Computed values

When orthorhombic PF3 [Ama2, #40] is calculated with SCAN+rVV10, the computed VBM–CBM gap is 6.1 eV.
When B1 ZrN (+3% biaxial strain in the (111) plane) is calculated with HSEsol, the electronic density of states near the Fermi level (within about 0.2 eV) is 0.275 states/eV per atom and the mean Fermi velocity ⟨vF⟩ is 11.89 10⁵ m/s.
When α-Si3N4 (+4.5% shear strain between [0001] and [11-20]) is calculated with CAM-B3LYP, the computed smallest direct gap is 9.445 eV. When unstrained Si3N4 (P31c) is measured, the optical gap is 5.6 eV (powder, diffuse reflectance edge).
When cubic ScAu2Ga [Fm-3m, #225] is calculated with PET-OMAD-S (machine-learned potential) (remark: without LO-TO splitting), the highest Γ-point phonon frequency is 199 cm⁻¹.
We ran RPA@r²SCAN on rhombohedral CdTlAsSe [R3m, #160] and found that its formation energy from the elements is -0.3 eV per atom.
We ran HSE on Cu7Sn [Fm-3m] and found that its atomic volume is 13 Å³/atom.
When In2Ga3As5 [I-4m2] (on the lattice of In2Ga3Sb5) is calculated with SevenNet-l3i5 (machine-learned potential) (remark: without LO-TO splitting), the highest Γ-point phonon frequency is 199 cm⁻¹. As measured, unstrained In0.4Ga0.6As (alloy, F-43m) has a highest zone-centre phonon of 260 cm⁻¹ (far-infrared reflectivity).
When BaSr2O3 [Immm] is calculated with LDA, the Debye characteristic temperature from elastic data is 387.9 K.
We ran DD-RSH-CAM on monoclinic Mn2F3I [Cm, #8] (remark: not the ground state) and found that its magnetic moment per atom is 1.7 μB/atom.
When cubic LaCd2 [Fd-3m, #227] is calculated with r²SCAN, the formation energy from the elements is -0.4 eV per atom.
We ran GGA-PBEsol on rhombohedral ordered MgSe0.5Te0.5 [R3m, #160] (-3.6% biaxial strain in the (0001) plane, other dimensions held) and found that its strain-induced change in total energy is 24.28 meV atom⁻¹ and its half-trace of the in-plane stress tensor (compression negative) is -3.896 GPa.
We ran GGA-PBEsol on tetragonal LuScCu2O2Te2 [P4mm, #99] and found that its formation energy from the elements is -1.8 eV per atom.
We ran GGA-PBEsol on orthorhombic Cd3STe2 [Imm2, #44] (-1% biaxial strain in the (001) plane) and found that its lowest zone-center optical phonon frequency (negative if imaginary) is 26.78 cm⁻¹.
When CdI2-type HfS2 is calculated with r²SCAN+rVV10, the computed VBM–CBM gap is 1.3 eV. As measured, it has a band gap of 2.0 eV (1T layered).
When stannite-type Cu2CdSnTe4 (+1.5% uniaxial strain along [100]) is calculated with GGA-PBEsol, the atomic volume is 30 Å³/atom.
When monoclinic SrAl4O7 [C2/c, #15] (+2% uniaxial strain along [010], other dimensions held) is calculated with HSE, the computed VBM–CBM gap is 5.3 eV. Experimentally, SrAl4O7 (C2/c) has an optical gap of 5.11 eV (powder, doped with 15% Dy3+, combustion synthesis, UV absorption).